First-principles data

PET-MAD-S 1.6+D3(BJ) (machine-learned potential) gives the ordered In₀.₅Ga₀.₅AlO₃ (101̄0) surface (P3̄m1) (11.0 Å thick film) a surface energy of 1.46 J/m2.
PBE predicts that S substituting for Br in Na4AsBr (I4/mmm) (1 in 4) has a theoretical gap between filled and empty levels of 0.000 eV.
r2SCAN gives the ordered Mg₀.₄Cd₀.₄Hg₀.₂Te₀.₂Se₀.₈ (100) surface (C2) (19.4 Å thick film) (remark: doubtful: the cells may differ in a second way, such as a distortion that only some of them made, so their differences needn't come from the stated change) a shortest distance between two atoms of 2.414 Å.
As measured, undoped HgAgAsS3 (Cc) has a band gap of 1.9 eV (powder). r2SCAN gives a neutral Hg vacancy in laffittite (HgAgAsS₃) (36-atom host supercell) a theoretical widest gap near the Fermi level of 1.609 eV and a theoretical gap between filled and empty levels of 0.000 eV.
PBEsol predicts that Si on the Ga site (2-fold site) in Ga₅Pd (I4/mcm) (1 out of 20) has a substitution energy of 0.53 eV.
GFN1-xTB (tight binding) predicts that ordered Sn₀.₂₅Ge₀.₃₇₅Si₀.₃₇₅ (Cm) has a shear modulus (Hill average) of 27.44 GPa, a Young's modulus (Hill average) of 72.98 GPa, a Poisson's ratio (Hill average) of 0.330 and a Vickers hardness (empirical estimate) of 4.144 GPa.
In experiments on ZrO2 (baddeleyite, P21/c), the formation enthalpy is -1100.6 kJ/mol. PBE predicts that anatase-type zirconium(IV) oxide has a formation energy of -3.45 eV/atom.
PBE+D3(BJ) predicts that ordered BiSbS₁.₅Te₁.₂₅Se₀.₂₅ (Pm) has an electron effective mass of 0.19 m_e.
When bulk SnAg3 (Pmmn) is measured, the band gap is 0 eV (a metal, no gap). r2SCAN predicts that the ε-SnAg₃ (100) surface (Pmmn) (4.8 Å thick film) has a theoretical band gap of 0.00 eV.
r2SCAN predicts that the (110) surface of Ti2GaAl (Pmmm) (9.3 Å film) has a work function of 4.37 eV.
Measurements on MgTiO3 (R-3) find a Debye temperature of 687 K (from elastic constants, from the density and sound velocities measured by Liebermann). Measurements on MgTiO3 (ilmenite structure, R-3) find a longitudinal speed of sound of 8.38 km/s (polycrystal) and a transverse speed of sound of 4.49 km/s (polycrystal). SevenNet-l3i5+D3(BJ) (machine-learned potential) predicts that MgTiO₃ (magnesium titanium trioxide) (C2/m) has a shear modulus (Hill average) of 64.85 GPa, a Young's modulus (Hill average) of 170.6 GPa, a Poisson's ratio (Hill average) of 0.315, a longitudinal speed of sound in a polycrystal of 7.938 km/s, a transverse speed of sound in a polycrystal of 4.123 km/s and an elastic Debye temperature of 628.2 K.
HSE06@PBE predicts that the (010) surface of SnGeSi4 (Imm2) (6.0 Å film, hydrogen-capped) has a theoretical band gap of 1.76 eV.
PET-OMAD-S (machine-learned potential) predicts that TaAs (I41md) has a volume of 17.1 Å³/atom.
PBE predicts that a neutral F interstitial defect in sanmartinite (zinc tungsten oxide) (24-atom host supercell) has a theoretical widest gap near the Fermi level of 1.479 eV and a theoretical gap between filled and empty levels of 1.065 eV.
HSE06@PBE gives the (101) surface of Bi2O2S (I4/mmm) (7.4 Å film) a theoretical band gap of 2.85 eV.
PET-MAD-S 1.6+D3(BJ) (machine-learned potential) predicts that the ordered In₀.₅Ga₀.₅P (112̄0) surface (P3m1) (6.0 Å thick film) has a surface energy of 0.85 J/m2.